When Os4CeP12 (Im-3) is measured, a = 8.063 Å (X-ray diffraction). r²SCAN+rVV10 predicts that skutterudite Os4CeP12 has a lattice parameter a of 8.074 Å. When In6S7 (P21/m) is measured, a = 9.088 Å (on the paper's own axes). r2SCAN predicts that indium sulfide (In6S7) (space group P21/m, No. 11) has a lattice parameter a of 9.174 Å, a b-axis lattice constant of 3.908 Å and an interaxial angle β of 102.01 degrees. Experiment gives CdSiP2 (I-42d) a = 5.678 Å. r²SCAN+rVV10 gives CdSiP2 (space group I-42d) a lattice parameter a of 5.679 Å and a lattice constant c of 10.443 Å. As measured, Ba6Ge25 (P4132) has a = 14.563 Å (298 K, XRD). r²SCAN0 gives Ba6Ge25 (space group P4132) a lattice parameter a of 14.564 Å. When NbGdBa2O6 (I4/m) is measured, a = 5.996, c = 8.515 Å (powder, 295 K, combined synchrotron X-ray and neutron Rietveld refinement). r²SCANh predicts that double perovskite NbGdBa2O6 (space group I4/m, No. 87) has a lattice parameter a of 5.982 Å and a lattice constant c of 8.546 Å. Experiment gives ErPO4 (I41/amd) a = 6.863, c = 6.007 Å (zircon). optB88-vdW gives xenotime ErPO4 a lattice parameter a of 6.860 Å and a lattice constant c of 6.023 Å. Experiment gives OsSe2 (Pa-3) a = 5.93 Å (C2 (pyrite type)). rev-vdW-DF2 predicts that pyrite-type OsSe2 has a lattice parameter a of 5.995 Å. Experiment gives HfN (Fm-3m) a = 4.52 Å (experimental value quoted from Structure Reports). r²SCAN+D3 predicts that rock-salt HfN (space group Fm-3m) has a lattice parameter a of 4.512 Å. In the lab, SrS (Fm-3m) shows a = 6.02 Å (298 K). optB86b-vdW predicts that rocksalt SrS (space group Fm-3m, No. 225) has a lattice parameter a of 6.002 Å. Measurements on In2Ag2GeSe6 (Cc) find a = 12.692, b = 7.492, c = 12.644 Å (on the paper's own axes). PBEsol predicts that In2Ag2GeSe6 (space group Cc, No. 9) has a lattice parameter a of 12.660 Å, a b-axis lattice constant of 7.508 Å, a lattice constant c of 12.596 Å and an interaxial angle β of 109.98 degrees. Experimentally, CrCl2 (Pnnm) has a = 5.974, b = 6.624, c = 3.488 Å (diffraction, on the paper's own axes). LDA gives chromium chloride (CrCl2) (space group Pnnm, No. 58) a lattice parameter a of 5.677 Å, a b-axis lattice constant of 6.069 Å and a lattice constant c of 3.349 Å. As measured, LiGaO2 (Pna21) has a = 5.406, b = 6.38, c = 5.013 Å (beta, orthorhombic, Pna2_1 setting, X-ray powder diffraction, on the paper's own axes). PBE gives lithium gallium oxide (LiGaO2) (space group Pna21, No. 33) a lattice parameter a of 5.465 Å, a b-axis lattice constant of 6.440 Å and a lattice constant c of 5.088 Å.